DFT results

With PBEsol, we obtain for Sn2Si2CGe3 in Amm2 (-4.5% uniaxial strain along [001], other dimensions held) an E$_{strain}$ of 15.09 meV atom⁻¹ and an applied uniaxial stress (σ > 0 for tension) of -5.171 GPa.

Calculations on SrAlF$_{6}$ in #225 (biaxially strained by +1.2% in the (001) plane) with r²SCAN yield a min. optical phonon freq. at Γ (imag. as negative) of 40.66 cm^-1.

Calculations on SnRaF6 in R-3 with r²SCAN (remark: without LO-TO splitting) yield a highest-frequency Γ mode without LO–TO splitting of 571 cm^-1.

Calculations on RbIrSe$_{2}$ in #160 with TM yield a computed minimum direct band gap of 1.198 eV.

Calculations on Ti2NbFe2Pd in I4/mmm with GAM (remark: doubtful: the cells may be in different spin or electronic states, so their differences needn't come from the stated change) yield a mixing energy relative to Ti$_{3}$Fe$_{2}$Pd and Nb$_{3}$Fe$_{2}$Pd in the P4/mmm structure of 21.96 meV atom⁻¹.

With r²SCAN, we obtain for GaN (gallium mononitride) in #160 (under biaxial strain of +1.6% in the (0001) plane, other dimensions fixed) (remark: without LO-TO splitting) a highest-frequency Γ mode without LO–TO splitting of 704 cm^-1. In experiments on unstrained GaN (F-43m), the highest zone-centre phonon is 552 cm⁻¹.

Calculations on AuPd2Sn in P4/mmm with PET-OMat-S (machine-learned potential) yield a bulk modulus B of 134 GPa.

With PBEsol, we obtain for Y2InAlS6 in R3 (remark: without LO-TO splitting) a highest-frequency Γ mode without LO–TO splitting of 330 cm^-1.

Calculations on SrPbCdO$_{2}$Br$_{2}$ in #8 with HSE06 (remark: without LO-TO splitting) yield a highest-frequency Γ mode without LO–TO splitting of 510 cm^-1.

With TM, we obtain for Ca2SiGeO6 in Fm-3m a mean atomic volume of 10 Å^3/atom.

Calculations on Mg$_{2}$AlGa$_{3}$O$_{8}$ in #8 with r²SCAN (remark: doubtful) yield a hole conductivity effective mass (directional harmonic mean) of 1.675 mₑ.

Calculations on Mg5HgO6 in P4/mmm with HSE06 (remark: doubtful: it includes the strain energy of another functional's geometry) yield a formation enthalpy of -2.3 eV/atom.